First-principles data

## CuAu2 (space group P63/mmc)
EAM (force field) results
volume: 15.3 Å³ per atom

## SnCuO2 (space group P4mm)
vdW-DF-cx results
remark: doubtful: it relaxed to a cell whose proportions differ from the given one's by over 8%
lowest optical phonon at the zone centre (negative if imaginary): 148.8 cm⁻¹

## In7Nb (space group Im-3m)
GGA-PBE results
formation energy: 0.21 eV per atom

## pyrochlore Y2Hf2O7 (space group Fd-3m), -1% biaxial strain in the (001) plane
GGA-PBEsol results
energy relative to the unstrained cell: 3.138 meV/atom
mean in-plane stress, positive in tension: -3.730 GPa

## rutile SnO2 (space group P42/mnm)
r²SCAN results
calculated smallest direct gap: 1.718 eV
experiment: band gap = 3.5 eV (rutile)

## HgCd4S3Se2 (space group R3m)
GGA-PBEsol results
volume: 26.3 Å³ per atom

## Ge2SnC3 (space group P3m1)
GGA-PBEsol results
volume: 13.6 Å³ per atom

## cubic BaTiO3 (space group Pm-3m), -2.4% biaxial strain in the (001) plane, other dimensions held
rigid-ion Morse (force field) results
remark: without LO-TO splitting
highest zone-center phonon frequency: 694 cm⁻¹
experiment: unstrained BaTiO3 (P4mm): highest zone-centre phonon = 515 cm⁻¹ (single crystal, Raman)

## ordered Mo0.25W0.75Si2 (space group C2/m)
GGA-PBEsol results
volume: 13.4 Å³ per atom

## ordered In0.5Ga0.5Se (space group P4/mmm)
r²SCAN results
formation energy: -0.46 eV per atom

## SrTiO3 (space group Imma), -1.6% biaxial strain in the (001) plane
r²SCAN+rVV10 results
remark: doubtful
hole mass (harmonic mean over directions): 1.475 m_e

## ordered Ta0.5Nb0.5N (space group P-6)
GGA-PBEsol results
lattice constant a: 5.189 Å
lattice constant c: 5.786 Å
density: 11.15 g/cm³
mean distance to the nearest neighbour: 2.075 Å

## GdKO2 (space group R-3m)
PET-OMat-S (machine-learned potential) results
lowest optical phonon at the zone centre (negative if imaginary): 90.72 cm⁻¹

## CrHgRb2F6 (space group Fm-3m)
WC results
density of states within about 0.2 eV of the Fermi level: 0.888 states/eV per atom
spin polarisation near the Fermi level: 71.95 %
largest spin moment on one atom: 1.790 μB

## CsRbSnI6 (space group F-43m)
GGA-PBE results
longitudinal speed of sound in a polycrystal: 1.688 km/s
transverse speed of sound in a polycrystal: 0.902 km/s
elastic Debye temperature: 82.83 K

## δ-VN
LDA results
formation energy: -1.37 eV per atom
experiment: formation enthalpy = -217.1 kJ/mol (298.15 K)

## MgSrGe (space group F-43m)
LDA results
shear modulus (Hill average): 21.86 GPa
Young's modulus (Hill average): 55.91 GPa
elastic constant C11: 92.06 GPa
elastic constant C12: 17.13 GPa
elastic constant C44: 15.00 GPa

## LaPdGa2 (space group Cmmm), -1% uniaxial strain along [001]
GGA-PBE results
lattice constant a: 4.345 Å
lattice constant b: 18.54 Å
lattice constant c: 4.293 Å
density: 7.394 g/cm³
mean distance to the nearest neighbour: 2.732 Å
shortest distance from Ga to its first shell of neighbours: 2.523 Å

## TiSiC2 (space group P3m1)
MACE-MPA-0 (machine-learned potential) results
bulk modulus: 164 GPa

## 3C-SiC (space group F-43m), (110) in-plane biaxial strain of +2.25%
PBE+D3(BJ) results
volume: 10.7 Å³ per atom
experiment: unstrained SiC (F-43m): volume = 10.35 Å³/atom (diffraction)

## CuScOTe (space group Pmm2), (001) in-plane biaxial strain of +1%
GGA-PBEsol results
volume: 17.9 Å³ per atom

## ordered Hf0.5Zr0.5O2 (space group Pc), uniaxial [100] strain of +1%
GGA-PBE results
volume: 12.0 Å³ per atom

## NiBa2SbO6 (space group Fm-3m)
r²SCAN results
net magnetic moment: 0.29 μB per atom

## TaNbC2 (space group R-3m), -2.25% uniaxial strain along [1-100]
r²SCAN results
density of states within about 0.2 eV of the Fermi level: 0.316 states/eV per atom
mean Fermi velocity: 7.915 10⁵ m/s

## Ge3SiO8 (space group Immm), -3.6% uniaxial strain along [100], other dimensions held
GGA-PBE results
mean electron effective mass: 0.31 electron masses

## L12 FePd3 (space group Pm-3m)
EAM (force field) results
volume: 14.0 Å³ per atom

## C (space group Fd-3m)
LDA results
mean electronic relative permittivity: 5.765
long-wavelength refractive index (mean over directions): 2.401
birefringence (extraordinary less ordinary index): 0.000
experiment: electronic permittivity = 5.7 (diamond, from n squared), refractive index = 2.4 (diamond, 293 K); C (graphite, P63/mmc): size of the birefringence = 0.5 (single crystal)

## InAl2N3 (space group Cc), -1.5% biaxial strain in the (010) plane
PET-MAD-S 1.6 (machine-learned potential) results
volume: 11.7 Å³ per atom

## theta-Al2O3
GGA-PBEsol results
energy relative to the R-3c structure: 38.69 meV/atom

## MoSBr (space group F-43m)
vdW-DF results
volume: 22.3 Å³ per atom

## MnNi4Zn3O8 (space group C2/m)
PBE+U results
formation energy: -1.46 eV per atom

## Pb3Si3N8 (space group P-6)
MACE-MPA-0+D3(BJ) (machine-learned potential) results
bulk modulus: 78 GPa